DFT results

Q: What does r2SCAN give for C4TaTi2W [Pmm2]?
A: The mean density of states in a window of roughly ±0.2 eV centred on EF is 0.665 states/eV per atom.

Q: What does OFR2 give for LiFeZr2O6 [R3]?
A: The magnetic moment is 0.50 μ_B/atom.

Q: What does HSE06 give for CuGaHg2S3Te [P1]?
A: The V/N is 24.2 Å³/atom.

Task: estimate the PBEsol+DMFT result for B4Rh2Ta [Immm] (-1.5% uniaxial strain along [001]).
Answer: largest long-lived d-shell local moment in the paramagnetic state 0.048 μ_B, maximum short-time (τ = 0) d-shell moment 1.256 μ_B and quasiparticle mass renormalization 1.051

Q: What does GAM give for MoW3 [Pmm2]?
A: The formation energy per atom is 0.13 eV per atom.

Q: What does SevenNet-l3i5 (machine-learned potential) give for Lu2S7Zr2 [Fd-3m] (remark: without LO-TO splitting)?
A: The ω_max(Γ) is 409 1/cm.

Q: What does PET-OMat-S (machine-learned potential) give for ZrPd2Ga [Fm-3m]?
A: The lowest ω_opt(Γ) (< 0 if imaginary) is 55.20 1/cm.

Task: estimate the HSE06 result for Cd2MgO3SZn [Pm] (-0.8% uniaxial strain along [010]) (remark: without LO-TO splitting).
Answer: ω_max(Γ) 531 1/cm

Task: estimate the PBEsol result for MgPb3Sn2Te6 [P3m1] (remark: doubtful).
Answer: electron effective mass 0.14 mₑ

Q: What does rSCAN give for Ni5Sc [F-43m] (+1.6% biaxial strain in the (111) plane, other dimensions held)?
A: The calculated band gap Eg is 0.00 eV.

Q: What does rev-vdW-DF2 give for 1T-HfSe2 [P-3m1] (-2% uniaxial strain along [0001])?
A: The energy relative to the unstrained structure is 1.933 meV per atom and the applied uniaxial stress (σ > 0 for tension) is -0.892 GPa.

Task: estimate the HSE06 result for AlIn2N5Sc2 [R-3m].
Answer: calculated band gap Eg 2.58 eV

Task: estimate the PBEsol result for Ni3PtSr2 [R-3m] (on the lattice of Sr2PtPd3) (remark: without LO-TO splitting).
Answer: ω_max(Γ) 146 1/cm

Q: What does PBEsol give for AgMg2Pd [P4/mmm]?
A: The V/N is 16.6 Å³/atom.

Q: What does r2SCAN+D3(BJ) give for SiC [Cmmm] (at 9 GPa)?
A: The cell parameter a is 3.593 Å, the b lattice parameter is 9.562 Å, the length of lattice vector c is 3.094 Å, the mass per unit volume is 2.505 g/cm³, the ⟨dNN⟩ is 1.601 Å and the shortest C nearest-neighbour distance is 1.363 Å.
When SiC (phase not stated) at ambient pressure is measured, the density is 3.21 g/cm³ (300 K).

Task: estimate the PBEsol result for MgMn3Se3Te [P3m1] (remark: not the ground state).
Answer: mean density of states in a window of roughly ±0.2 eV centred on EF 0.487 states/eV per atom, DOS spin polarization near EF -81.54 % and largest atomic spin magnetic moment 4.374 μ_B

Task: estimate the r2SCAN+D3(BJ)-ATM result for O3ZnZr [Pnma].
Answer: formation energy per atom -2.79 eV per atom

Q: What does PET-OMAD-S (machine-learned potential) give for In2NV6 [Fm-3m]?
A: The GH is 51.31 GPa, the Hill Young's modulus EH is 141.1 GPa, the C11 is 208.5 GPa, the C12 is 177.6 GPa, the C44 is 107.8 GPa and the Poisson's ratio (Voigt–Reuss–Hill average) is 0.375.

Task: estimate the r2SCAN result for SSe3Zn4 [P3m1] (at 3 GPa).
Answer: V/N 21.1 Å³/atom

Q: What does PET-MAD-S 1.6 (machine-learned potential) give for Cd2HgMg3S6 [P3m1]?
A: The bulk modulus is 58 GPa.

Task: estimate the HSE06 result for Al2MgO6Sn [R3] (+0.5% biaxial strain in the (0001) plane).
Answer: calculated band gap Eg 5.08 eV

Q: What does PET-OMat-S (machine-learned potential) give for Cd3PbSe4 [Pmmm]?
A: The GH is 25.67 GPa, the Hill Young's modulus EH is 66.56 GPa, the Poisson's ratio (Voigt–Reuss–Hill average) is 0.296, the isotropic aggregate VP is 3.547 km s⁻¹, the transverse elastic wave velocity in the polycrystal is 1.909 km s⁻¹ and the Debye temperature ΘD from the average sound velocity is 216.0 K.

Task: estimate the HSE06 result for Cs3Au2I [Immm] (-2% uniaxial strain along [001]) (remark: without LO-TO splitting).
Answer: ω_max(Γ) 71 1/cm

Task: estimate the QSGW result for GeO2 [P21/c] (on the lattice of TiO2).
Answer: calculated band gap Eg 4.29 eV
Experiment gives unstrained GeO2 (rutile, P42/mnm) a band gap of 4.6 eV (single crystal, spectroscopic ellipsometry).

Q: What does r2SCAN give for Cd3Sb2S4Te2 [R-3m] (remark: doubtful: it includes the strain energy of another functional's geometry)?
A: The formation energy per atom is -0.45 eV per atom.

Q: What does r2SCAN+D3(BJ) give for Rb3AlGa2Bi3H3 [R3] (remark: doubtful: it includes the strain energy of another functional's geometry)?
A: The mixing energy relative to RbGaBiH and RbAlBiH in the P3m1 structure is 1.895 meV per atom.

Task: estimate the MACE-MPA-0 (machine-learned potential) result for InO12Sc6Y [R-3].
Answer: lowest ω_opt(Γ) (< 0 if imaginary) 108.0 1/cm

Task: estimate the SevenNet-0 (machine-learned potential) result for Au2CuIn3Ni3Pd3 [P-1] (remark: doubtful: it relaxed to a cell whose proportions differ from the given one's by over 8%).
Answer: GH 22.58 GPa, Hill Young's modulus EH 64.23 GPa, highest Γ-point phonon frequency of the simulation cell 201.4 1/cm, mixing energy relative to PdNiAuIn and PdNiCuIn in the Pmmm structure 1.624 meV per atom, Poisson's ratio (Voigt–Reuss–Hill average) 0.422 and isotropic aggregate VP 3.813 km s⁻¹

Task: estimate the optB88-vdW result for GaNbO4 [I-4] (remark: doubtful: it includes the strain energy of another functional's geometry).
Answer: formation energy per atom -2.44 eV per atom

Task: estimate the HSE06+D3 result for Cl [P21/c] (at 1.5 GPa).
Answer: calculated band gap Eg 4.22 eV

Q: What does HSE12+SOC give for AlMoW2 [Ama2]?
A: The calculated band gap Eg is 0.00 eV.

Q: What does TASK give for Ba2LuPO6 [Fm-3m] (remark: doubtful)?
A: The direction-averaged hole mass mh (harmonic mean) is 1.915 mₑ.